DFT results

| Formula | Space group | System | measured | Functional | Remark | Result |
|---|---|---|---|---|---|---|
| BaBeTe2 | P3m1 | - | - | PBEsol | without LO-TO splitting | highest-frequency Γ mode without LO–TO splitting 432 cm^-1 |
| Li8SrCdB4O12 | P2/m | - | - | PBE | - | computed band gap E_g 3.57 eV |
| CaPbZr2O6 | Amm2 | at 4 GPa | - | RPBE | - | directionally averaged hole effective mass (harmonic mean) 0.599 m₀ |
| LaScSi2O7 | C2 | - | - | SevenNet-l3i5 (machine-learned potential) | - | average volume per atom 13.1 Å³/atom |
| Li2ZrWO6 | R3 | - | - | PET-OMat-S+D3(BJ) (machine-learned potential) | - | arithmetic mean of the Voigt and Reuss shear moduli 77.52 GPa; VRH Young's modulus 192.2 GPa; elastic stiffness c11 216.0 GPa; elastic stiffness c12 53.60 GPa; elastic stiffness c13 84.77 GPa; elastic stiffness c33 234.8 GPa |
| In3AsSb2 | I4/mmm | -1.5% biaxial strain in the (001) plane | - | SevenNet-0 (machine-learned potential) | - | energy difference ΔE with respect to the unstrained lattice 4.316 meV atom⁻¹; average in-plane normal stress (+ tensile, − compressive) -1.723 GPa |
| CdLaScO4 | I4mm | - | - | r2SCAN | - | average volume per atom 14.5 Å³/atom |
| FeSe | Fm-3m | - | - | LDA | not the ground state; doubtful: it includes the strain energy of another functional's geometry | relative total energy (P4/nmm phase taken as zero) 478.1 meV atom⁻¹ |
| GeSi3O8 | C2 | - | - | PBEsol | - | shortest Si nearest-neighbour distance 1.618 Å; longest Si–neighbour distance in the first coordination sphere 1.630 Å |
| CdHgZnTe3 | Cm | - | - | PET-OMAD-S (machine-learned potential) | - | bulk modulus 43 GPa |
| TiSSe | P3m1 | on the lattice of ZrSSe | - | HSE06 | - | computed min. direct gap 0.977 eV |
| Ti2PdZn | P4/mmm | -3% biaxial strain in the (001) plane | - | PET-OMAD-S (machine-learned potential) | - | average volume per atom 15.0 Å³/atom |
| wurtzite SiGe | P6_3mc | - | - | LDA | - | arithmetic mean of the Voigt and Reuss shear moduli 61.76 GPa; VRH Young's modulus 149.5 GPa; relative total energy (P-6m2 phase taken as zero) 5.00 meV atom⁻¹; Poisson's ratio (Voigt–Reuss–Hill average) 0.210; empirical Vickers hardness estimate 9.325 GPa |
| Ag7CuNi4Sn4 | Pm | -2% biaxial strain in the (010) plane | - | PBE | - | average volume per atom 16.6 Å³/atom |
| Eu2CdZn | P4/mmm | at 3 GPa | - | PBEsol | - | relative volume change -6.233 % |
| zinc-blende ZnS | F-43m | -2.4% uniaxial strain along [110] | unstrained ZnS (F-43m): volume 19.78 Å³/atom (diffraction) | Stillinger-Weber (force field) | - | average volume per atom 19.7 Å³/atom |
| PdCo2Pt3Ni2 | P4mm | - | - | RPBE | - | density of states within about 0.2 eV of the Fermi energy 1.300 states/eV per atom; spin polarization ratio near the Fermi energy -67.95 %; largest on-site spin moment 1.999 μB |
| Ti2S3Se | P3m1 | - | - | PBE+D3(BJ) | - | E_form -1.35 eV per atom |
| tritin tetranitride (Sn3N4) | I-43d | - | - | rVV10 | doubtful: it includes the strain energy of another functional's geometry | E_form 0.28 eV per atom |
| magnesium nitride chloride (Mg2NCl) | R-3m | +4.5% shear strain between [11-20] and [1-100] | - | PBEsol | - | energy difference ΔE with respect to the unstrained lattice 7.541 meV atom⁻¹; shear stress 3.860 GPa |
| NaCl-type barium monosulfide | - | - | volume 32.58 Å³/atom (diffraction) | PET-MAD-S 1.6+D3(BJ) (machine-learned potential) | - | average volume per atom 32.6 Å³/atom |
| zinc-blende GaP | F-43m | - | smallest direct gap 2.74 eV (approximate) | LAK | - | computed min. direct gap 2.584 eV |
| Rb3Y2P3 | R-3m | - | - | PBEsol | - | E_form -0.42 eV per atom |
| Y3InAlN5 | Cm | - | - | WC | doubtful: it includes the strain energy of another functional's geometry | E_form -1.21 eV per atom |
| Al3PAs2 | I-4m2 | - | - | HSE06 | - | computed band gap E_g 2.17 eV |
| Rb2CdHfS4 | P-6m2 | - | - | PBE | - | ρ_calc 3.804 g/cc; mean distance to the closest neighbouring atom 2.648 Å; unit-cell parameter a 4.508 Å; lattice parameter c 14.64 Å; mean radius of the first coordination shell around the sulfur site 2.553 Å |
| WMoO6 | P4cc | +1% biaxial strain in the (001) plane, other dimensions held | - | PBEsol | doubtful | directionally averaged hole effective mass (harmonic mean) 4.757 m₀ |
| ZrNbSi4 | F222 | - | - | PBEsol | - | average volume per atom 15.2 Å³/atom |
| hexagonal diamond elemental silicon | P6_3/mmc | +0.8% uniaxial strain along [0001] | unstrained Si (Fd-3m): electron mass 0.26 mₑ (a conductivity mass) | GFN1-xTB (tight binding) | doubtful | electron effective mass m* 0.55 m₀ |
| SnSi7 | P-43m | +1% biaxial strain in the (001) plane, other dimensions held | - | PET-OMAD-S (machine-learned potential) | - | softest optical mode frequency at q = 0 (negative if unstable) 87.19 cm^-1 |
| Ba3Ru2O7 | I4/mmm | - | - | PBEsol | doubtful | magnetic moment per atom 0.20 μB/atom |
| trisodium thioantimonite (Na3SbS3) | R3c | - | - | PBEsol | - | E_form -0.88 eV per atom |